How well do first-principles methods describe BaAuBi (P63/mmc)?

### Volume
| source | value | notes |
|---|---|---|
| lab | 31.84 Å³/atom | diffraction |
| PBE | 33.92 Å³/atom | calculated |
| PET-OMAD-S (machine-learned potential) | 31.79 Å³/atom | calculated |
| PBEsol | 31.62 Å³/atom | calculated |
| RPBE | 35.15 Å³/atom | calculated |
| LDA | 30.63 Å³/atom | calculated |
| r2SCAN | 33.05 Å³/atom | calculated |
| HSE06 | 33.05 Å³/atom | calculated |
| MACE-MPA-0 (machine-learned potential) | 33.36 Å³/atom | calculated |
| r2SCAN+rVV10 | 32.24 Å³/atom | calculated |
| SCAN | 32.41 Å³/atom | calculated |
| optB88-vdW | 33.06 Å³/atom | calculated |

### Lattice constant c
| source | value | notes |
|---|---|---|
| lab | 9.241 Å | diffraction |
| PBEsol | 9.209 Å | calculated |
| r2SCAN | 9.427 Å | calculated |
| PBE | 9.508 Å | calculated |

### Lattice constant a
| source | value | notes |
|---|---|---|
| lab | 4.886 Å | diffraction |
| r2SCAN | 4.929 Å | calculated |
| PBEsol | 4.878 Å | calculated |
| PBE | 4.972 Å | calculated |